Calculated properties

As measured, BaSbO3 (Fm-3m) has a smallest direct gap of 2.54 eV (breathing-distorted cubic perovskite, powder, 300 K, diffuse reflectance spectroscopy).
Task: estimate the DFT-HSE06 result for BaSbO3 (space group Fm-3m, No. 225).
Answer: computed band gap 1.47 eV

Q: What does DFT-HSE06 give for RbKPdO2 (space group Imm2)?
A: The computed band gap is 3.18 eV.

Q: What does DFT-HSE06 give for Cs3Li2GeAs3 (space group P-62m, No. 189)?
A: The computed band gap is 1.60 eV.

Q: What does DFT-HSE06 give for Li3Al2Nb3O12 (lithium aluminum niobium oxide) (space group R3, No. 146)?
A: The computed band gap is 4.70 eV.

Q: What does r²SCAN+rVV10 give for Th3Pa2SiBi3 (space group P63/mcm, No. 193)?
A: The computed band gap is 0.00 eV.

Q: What does DFT-HSE06 give for CaMg2GaN3 (calcium magnesium gallium nitride) (space group P63/mmc, No. 194)?
A: The computed band gap is 1.14 eV.

Q: What does r²SCAN+rVV10 give for lithium tetrafluoroaluminate (space group P3121, No. 152)?
A: The computed band gap is 8.17 eV.

Task: estimate the DFT-HSE06 result for Ca3PN (space group R-3c, No. 167).
Answer: computed band gap 1.90 eV

Task: estimate the DFT-HSE06 result for Cs2LiRhF6 (cesium lithium rhodium fluoride) (space group Fm-3m, No. 225).
Answer: computed band gap 4.34 eV

Task: estimate the DFT-r2SCAN result for RaAg2S2 (radium silver sulfide) (space group P-3m1, No. 164).
Answer: computed band gap 1.14 eV

Q: What does r²SCAN+rVV10 give for Tl2CdTe2 (space group Cmc21)?
A: The computed band gap is 1.38 eV.

Task: estimate the r²SCAN+rVV10 result for lutetium tantalate (space group I41/a, No. 88).
Answer: computed band gap 4.85 eV

Q: What does DD-r²SCANH with spin-orbit coupling give for LiCaSb (lithium calcium antimonide) (space group Pnma, No. 62)?
A: The computed band gap is 1.32 eV.

Q: What does DFT-HSE06 give for Li4TiGeO6 (space group Cm)?
A: The computed band gap is 5.96 eV.

Task: estimate the DFT-r2SCAN result for metaboric acid (space group C2, No. 5).
Answer: computed band gap 6.51 eV

Task: estimate the r²SCAN+rVV10 result for Na2AuSb (sodium gold antimonide) (space group P63/mmc, No. 194).
Answer: computed band gap 0.00 eV